formula, space group, measured, method, remark, result
AlMo2Ti, F-43m, -, r2SCAN, -, electron-phonon coupling strength λ 0.761; average distance an electron travels between collisions at 300 K 1.876 nm
Zr3NbN4, Pmm2, -, r2SCAN, -, electron-phonon coupling strength λ 0.562; average distance an electron travels between collisions at 300 K 4.767 nm
CuPdY2, Fm-3m, -, r2SCAN, -, electron-phonon coupling strength λ 0.510; average distance an electron travels between collisions at 300 K 5.164 nm
NiPdSi2, Pmm2, -, r2SCAN, -, electron-phonon coupling strength λ 0.334; average distance an electron travels between collisions at 300 K 11.05 nm
ScZr2N2, Immm, -, r2SCAN, -, electron-phonon coupling strength λ 0.721; average distance an electron travels between collisions at 300 K 3.615 nm
W7Ru, C2/m, -, r2SCAN, -, electron-phonon coupling strength λ 0.646; average distance an electron travels between collisions at 300 K 4.368 nm
AlLa2Si, Pmc21, -, r2SCAN, -, electron-phonon coupling strength λ 0.496; average distance an electron travels between collisions at 300 K 2.300 nm
ZrTi3Ag4, P4mm, -, r2SCAN, doubtful, electron-phonon coupling strength λ 0.279
rock-salt ZrN, Fm-3m, electron–phonon coupling constant = 0.627 (by McMillan's formula from the critical temperature), PBEsol, -, electron-phonon coupling strength λ 0.689; average distance an electron travels between collisions at 300 K 6.050 nm
Nb2Ti, Fd-3m, -, r2SCAN, doubtful, electron-phonon coupling strength λ 1.703; average distance an electron travels between collisions at 300 K 0.715 nm
NTa, Cmcm, -, PBEsol, -, electron-phonon coupling strength λ 0.418; average distance an electron travels between collisions at 300 K 10.63 nm
Al3Ru3W2, Amm2, -, PBEsol, doubtful, electron-phonon coupling strength λ 0.359; average distance an electron travels between collisions at 300 K 3.437 nm